Simulation summary

When TaSbO5 [I4mm] is calculated with PW91 (remark: doubtful), the hole conductivity effective mass (directional harmonic mean) is 1.537 mₑ.

We ran LDA on orthorhombic NiFeB [No. 46] (pressure: 16 GPa) and found that its net magnetization is 0.53 μB per atom.

We ran optB88-vdW on rhombohedral SbGaSe2Te [No. 160] (remark: doubtful: so small a gap may close between the k-points) and found that its computed VBM–CBM gap is 0.03 eV.

When La3BiAl2O9 [P4/mmm] is calculated with PBEsol (remark: doubtful), the mean density of states in a window of roughly ±0.4 eV centred on EF is 0.259 states/eV per atom.

We ran r2SCAN+rVV10 on hexagonal ordered W0.75Mo0.25O2 [No. 187] and found that its hole conductivity effective mass (directional harmonic mean) is 0.497 mₑ, its modulus of rigidity (Hill average) is 67.07 GPa, its Hill Young's modulus EH is 169.2 GPa, its c11 is 558.8 GPa and its c12 is 192.6 GPa.

When LuGa2AlO6 [Cm] is calculated with PBEsol, the mean atomic volume is 11.4 Å³/atom.

We ran PBE0 on triclinic ordered Mg0.75Zn0.25SiAs2 [No. 1] and found that its computed smallest direct gap is 2.581 eV.

We ran PET-OMat-S (machine-learned potential) on a 2D sheet of GaInS3 and found that its mean 2D Young's modulus is 83.15 N/m.

We ran PBE+D3(BJ) on 2H-WSe2 [P63/mmc] (at 1.5 GPa) (remark: without LO-TO splitting) and found that its top zone-centre optical mode is 309 cm-1. In the lab, WSe2 (P63/mmc) at ambient pressure shows a highest zone-centre phonon of 310 cm⁻¹ (resonant Raman scattering).

We ran PBEsol on trigonal PbSi11 [No. 156] and found that its mean atomic volume is 21.3 Å³/atom.

We ran HSE03 on orthorhombic FeNa3O4 [No. 31] and found that its computed VBM–CBM gap is 1.77 eV.

When monoclinic ordered Hf0.125Zr0.75Ti0.125N [No. 10] (ε_[010] = +1.5%, uniaxial) is calculated with SevenNet-l3i5 (machine-learned potential), the strain energy Es is 2.372 meV atom⁻¹ and the σ (uniaxial, tension positive) is 4.233 GPa.

When monoclinic Al2Ga4P5Sb [No. 8] ((010)-plane biaxial strain: +0.8%) is calculated with HSE06@PBE, the computed smallest direct gap is 1.290 eV.

When hexagonal WTaS2Se2 [No. 187] (pressure: 2 GPa) is calculated with PBE, the computed VBM–CBM gap is 0.00 eV.

When wurtzite GaP [P63mc] is calculated with RPBE+D3, the E − EZB is 8.65 meV atom⁻¹.

When monoclinic MoP2 [No. 12] is calculated with r²SCAN (remark: doubtful: it includes the strain energy of another functional's geometry), the formation energy from the elements is -0.51 eV/atom.

When Mg2Zn2SSe3 [P3m1] (+1% biaxial strain in the (0001) plane) is calculated with PET-MAD-S 1.6 (machine-learned potential), the strain energy Es is 1.553 meV atom⁻¹ and the average in-plane stress (tensile positive) is 1.038 GPa.

When orthorhombic ordered GeHf0.5Ti0.5O3 [No. 25] is calculated with SevenNet-0 (machine-learned potential), the mean atomic volume is 13.3 Å³/atom.

We ran PBEsol on a 2D sheet of PtHfS2Te2 (uniaxial Δa/a0 = -0.75%, with a the shortest lattice vector) (remark: doubtful) and found that its mean density of states in a window of roughly ±0.2 eV centred on EF is 0.265 states/eV per atom.

We ran HSE03 on monoclinic TaScCl8 [No. 3] and found that its computed smallest direct gap is 2.946 eV.

When hexagonal Co6WTa [No. 187] (ε_[11-20] = -1.2%, uniaxial) is calculated with PBEsol, the c lattice constant is 4.087 Å, the density is 13.16 g/cc, the mean nearest-neighbour (NN) spacing is 2.443 Å, the shortest Co–X distance (X in the first shell) is 2.392 Å, the maximum distance from Co to its first-shell neighbors is 2.673 Å and the mean transverse strain ε_trans is 0.324 %.

When trigonal ordered CdSe0.5Te0.5 [No. 156] ((0001)-plane biaxial strain: -1.5%) is calculated with PBE, the lowest zone-center optical phonon frequency (negative if imaginary) is 32.37 cm-1.

We ran LDA on W4CoP [P4/mcc] (on the lattice of Nb4CoP) and found that its mean density of states in a window of roughly ±0.4 eV centred on EF is 0.627 states/eV per atom.

We ran rigid-ion Morse (force field) on orthorhombic Ti3SrBa2O9 [No. 38] (+2.4% biaxial (001) strain at constant perpendicular cell length) (remark: doubtful) and found that its strain energy Es is 16.92 meV atom⁻¹ and its average in-plane stress (tensile positive) is 8.480 GPa.